[PBE+U] Sr5Co2MoO10 (I4/mmm): magnetic moment = 0.37 μB/atom
[GW (G0W0@PBE)] w-BN, +2% biaxial (10-10) strain at constant perpendicular cell length: calculated smallest direct gap = 9.954 eV [measured: BN (hexagonal (h-BN), P63/mmc): smallest direct gap = 6.4 eV (film, 300 K, photocurrent spectroscopy)]
[AM05] ordered Sr0.5Ba0.5RuO3 (Fm-3m), -4.5% biaxial (001) strain at constant perpendicular cell length (remark: doubtful): largest spin moment on one atom = 0.000 μB
[GGA-PBEsol] In2GeSiO7 (Cm), (001) plane strained biaxially by +2%: energy relative to the unstrained cell = 4.392 meV/atom, mean in-plane stress, positive in tension = 3.150 GPa
[GGA-PBE] Si5Ge2CSn2 (Imm2), under 1.5 GPa: density of states at the Fermi level = 0.123 states/eV per atom
[revTPSS] ordered GeZr0.5Ti0.5O3 (P4mm) (remark: doubtful: it includes the strain energy of another functional's geometry): formation energy = -2.21 eV/atom
[HSE] ordered Ta0.5Nb0.5P (Imm2), (001) plane strained biaxially by +1%: calculated band gap = 0.00 eV
[GGA-PBEsol] CrFeAs2 (P-3m1): volume = 14.4 Å³/atom
[GGA-PBEsol] Cu2O (Pn-3m), +2.4% biaxial (001) strain at constant perpendicular cell length: energy relative to the unstrained cell = 9.327 meV/atom
[GGA-PBE] BaSrZr2S6 (P-6m2), at 0.5 GPa: volume = 25.1 Å³/atom
[PBE0@PBE] CsPbI3 (I4/mcm) (remark: doubtful: the k-mesh, or the interpolation on it, may be too coarse): calculated band gap = 2.50 eV
[GGA-PBE] CuSiP2 (I-42d), +2.4% biaxial strain in the (001) plane: strain normal to the (001) plane = -2.920 %
[GGA-PBE] wurtzite ZnSe (P63mc): elastic constant C33 = 113.3 GPa, elastic constant C44 = 22.21 GPa, Poisson's ratio (Hill average) = 0.297, longitudinal speed of sound in a polycrystal = 4.269 km/s, transverse speed of sound in a polycrystal = 2.293 km/s, elastic Debye temperature = 265.6 K [measured: ZnSe (F-43m): Poisson's ratio = 0.29, longitudinal speed of sound = 4.27 km/s (298 K), transverse speed of sound = 2.46 km/s, Debye temperature = 271.7 K (calorimetric, extrapolated to 0 K)]
[GGA-PBE] Ba2ScTaO6 (P4/mmm): volume = 14.4 Å³/atom
[GGA-PBE] L12-ordered CuPt3: lattice constant a = 3.894 Å, density = 18.24 g/cm³, mean distance to the nearest neighbour = 2.754 Å
[PET-OMat-S (machine-learned potential)] Mn2CoNi5 (Pmmm): lowest optical phonon at the zone centre (negative if imaginary) = 154.5 cm⁻¹